First-principles data

| crystal | symmetry | case | experiment | method | remark | result |
|---|---|---|---|---|---|---|
| awaruite (FeNi3) | - | - | ordered moment = 2.75 μB (for Fe, neutron diffraction) | WC | - | density of electronic states g(E) within roughly 0.2 eV on either side of the Fermi level 0.739 states/eV per atom; spin polarization around the Fermi energy -57.24 %; maximum site-projected spin moment 2.802 μB |
| ZnCl2 | R-3m | keeping the NiCl2 lattice | - | rev-vdW-DF2 | without LO-TO splitting | highest optical phonon frequency at Γ 272 cm-1 |
| WCo3Si8 | Cmmm | - | - | GGA-PBEsol | - | density of electronic states g(E) within roughly 0.4 eV on either side of the Fermi level 0.471 states/eV per atom |
| GeCSi2O8 | C2 | - | - | MACE-MPA-0 (machine-learned potential) | - | E_f -2.12 eV atom⁻¹ |